Computed values

With r2SCAN, we obtain for NaBa$_2$Fe$_2$N$_3$ in C2/c, #15 a net magnetic moment of 0.0 μB per atom.

With r2SCAN-L, we obtain for La2Ni2SnSiAs2 in P4mm (+1% biaxial strain in the (001) plane) a density of states within about 0.2 eV of the Fermi level of 0.609 states/eV per atom.

Calculations on Ba$_2$CoPtN in P4/mmm, #123 with HSE06 (remark: not the ground state; doubtful) yield a lowest optical phonon at the zone centre (negative if imaginary) of 49.50 cm⁻¹.

With PBEsol, we obtain for ordered Cd$_2$SnSe$_{0.5}$Te$_{2.5}$ in P3m1, #156 a density of 7.092 g/cm³, a mean distance to the nearest neighbour of 2.979 Å, a lattice constant a of 4.277 Å, a lattice constant c of 20.76 Å and a mean distance from the Cd site to its 6 nearest neighbours of 2.990 Å.

Calculations on Mn$_4$CuAgGa$_2$ in Pm, #6 with r2SCAN (remark: doubtful: the run may have ended in a false, metastable or unconverged electronic or spin state) yield a formation energy of 0.3 eV per atom.

Calculations on ZrRh$_2$Ga in Fm$\bar{3}$m, #225 with SOGGA yield a volume of 15 Å³ per atom.

Calculations on LaTeO in Cmce, #64 with PBEsol (remark: doubtful) yield a refractive index at 589 nm of 2.736 and an extinction coefficient at 589 nm of 1.934.

Calculations on CuCo in Pmma, #51 with EAM (force field) yield a shear modulus (Hill average) of 61.56 GPa, a Young's modulus (Hill average) of 161.7 GPa, a Poisson's ratio (Hill average) of 0.313, a longitudinal speed of sound in a polycrystal of 5.053 km/s, a transverse speed of sound in a polycrystal of 2.635 km/s and an elastic Debye temperature of 389.2 K.

With PBEsol, we obtain for LiVOsSn in F$\bar{4}$3m, #216 a volume of 15 Å³ per atom.

Calculations on MgB$_2$GeN$_4$ in I$\bar{4}$2m, #121 with r2SCAN yield a shear modulus (Hill average) of 152.9 GPa, a Young's modulus (Hill average) of 381.6 GPa, an elastic constant C11 of 371.0 GPa, an elastic constant C12 of 185.8 GPa and an elastic constant C13 of 172.6 GPa.

With r2SCAN, we obtain for ScPdSn$_2$ in P4/nmm, #129 a formation energy of -0.6 eV per atom.

With r2SCAN+D3(BJ), we obtain for strontium indate in I4/mmm, #139 an elastic Debye temperature of 408.9 K.

With r2SCAN, we obtain for MgGeTeO$_6$ in P312, #149 a density of 5.493 g/cm³, a mean distance to the nearest neighbour of 1.931 Å, a lattice constant a of 4.968 Å, a lattice constant c of 4.534 Å and a mean distance from the Mg site to its 6 nearest neighbours of 2.152 Å.

Calculations on magnesium metagermanate in P4mm, #99 with rev-vdW-DF2 yield a volume of 11 Å³ per atom. In experiments on MgGeO3 (C2/c), the volume is 10.88 Å³/atom (293 K, diffraction).

With PBEsol, we obtain for Y$_3$Sc$_3$Al$_2$N$_8$ in R3m, #160 (uniaxial [1$\bar{1}$00] strain of +1.5%) a volume of 12 Å³ per atom.

Calculations on MgZnO2 in Pmmn with SevenNet-l3i5 (machine-learned potential) yield a volume of 10 Å³ per atom.